Simulation summary

According to optB88-vdW, MoRu2Al (Fm-3m) (cell parameters taken from NbRu2Al) has a bulk modulus of 210 GPa.
At the rVV10 level, rock-salt GeSe (Fm-3m) shows a bulk modulus of 57 GPa. In experiments on GeSe (Pnma), the bulk modulus is 37.9 GPa.
According to SevenNet-l3i5 (machine-learned potential), PdRuSi2 (Pmc21) has a bulk modulus of 176 GPa.
According to PET-OMat-S (machine-learned potential), WFePtNi (P4mm) has a bulk modulus of 220 GPa.